{"compound": "MnTa5", "space_group": "#123", "method": "r2SCAN", "bulk modulus B [GPa]": 215}
{"compound": "Hf3Ir2Rh", "space_group": "#123", "method": "r2SCAN", "bulk modulus B [GPa]": 210}
{"compound": "CeNiSnH", "space_group": "Pnma", "method": "r2SCAN", "bulk modulus B [GPa]": 79}
{"compound": "LaPSc", "space_group": "#139", "method": "r2SCAN", "bulk modulus B [GPa]": 71}
{"compound": "LaPd4Si4Y", "space_group": "#123", "method": "r2SCAN", "bulk modulus B [GPa]": 135}
{"compound": "rocksalt SeSr", "method": "r2SCAN+rVV10", "bulk modulus B [GPa]": 47, "measured": "bulk modulus = 45 GPa (powder, high-pressure X-ray diffraction)"}
{"compound": "NiPd4", "space_group": "#139", "method": "r2SCAN", "bulk modulus B [GPa]": 187}
{"compound": "F2MgO6S2", "space_group": "#147", "method": "r2SCAN+rVV10", "bulk modulus B [GPa]": 23}
{"compound": "La2Zn4Ga3Si", "space_group": "P-4m2", "method": "r2SCAN", "bulk modulus B [GPa]": 80}
{"compound": "BaPd3Zn2", "space_group": "#191", "method": "r2SCAN", "bulk modulus B [GPa]": 97}
{"compound": "MgNi6Al5", "space_group": "Immm", "method": "r2SCAN", "bulk modulus B [GPa]": 160}
{"compound": "In7IrO8Ta", "space_group": "#216", "method": "r2SCAN", "bulk modulus B [GPa]": 113}
{"compound": "Rh5TaZn4", "space_group": "#123", "method": "r2SCAN", "bulk modulus B [GPa]": 194}
{"compound": "AgO8S2Sc", "space_group": "#12", "method": "r2SCAN", "bulk modulus B [GPa]": 38}
{"compound": "GaMo3S8V", "space_group": "#160", "method": "r2SCAN", "bulk modulus B [GPa]": 93}
{"compound": "Pd9TaY2", "space_group": "#123", "method": "r2SCAN", "bulk modulus B [GPa]": 160}
{"compound": "As2Mn2O7", "space_group": "#12", "method": "r2SCAN+U", "bulk modulus B [GPa]": 112}
{"compound": "Nb2NiSi2", "space_group": "#71", "method": "r2SCAN", "bulk modulus B [GPa]": 216}
{"compound": "MnP3Pt7Sr2", "space_group": "#119", "method": "r2SCAN", "bulk modulus B [GPa]": 154}
{"compound": "BaIrSi", "space_group": "#129", "method": "r2SCAN+rVV10", "bulk modulus B [GPa]": 38}
{"compound": "CaPdSr3", "space_group": "#8", "method": "r2SCAN", "bulk modulus B [GPa]": 17}
{"compound": "CsCuLa2Se4", "space_group": "#63", "method": "r2SCAN+rVV10", "bulk modulus B [GPa]": 46}
{"compound": "Hf3Y2Zn2", "space_group": "#160", "method": "r2SCAN", "bulk modulus B [GPa]": 80}
{"compound": "NbS2", "space_group": "R3m", "method": "r2SCAN+rVV10", "bulk modulus B [GPa]": 49, "measured": "NbS2 (phase not stated): bulk modulus = 57 GPa"}
{"compound": "AsSc4Se2Sn", "space_group": "#10", "method": "r2SCAN", "bulk modulus B [GPa]": 78}
{"compound": "orthorhombic O5TiY2", "method": "r2SCAN", "bulk modulus B [GPa]": 148}
{"compound": "Ge2Ni", "space_group": "#225", "method": "r2SCAN", "bulk modulus B [GPa]": 122}
{"compound": "CuO6PtTe", "space_group": "#15", "method": "r2SCAN", "bulk modulus B [GPa]": 128}
{"compound": "In4Pd2Sc", "space_group": "#123", "method": "r2SCAN", "bulk modulus B [GPa]": 94}
{"compound": "Pd3Pt3Sc2", "space_group": "#47", "method": "r2SCAN", "bulk modulus B [GPa]": 187}
{"compound": "IrRu5Sc6", "space_group": "#71", "method": "r2SCAN", "bulk modulus B [GPa]": 157}
{"compound": "La2CoSi3", "space_group": "P6/mmm", "method": "r2SCAN", "bulk modulus B [GPa]": 85}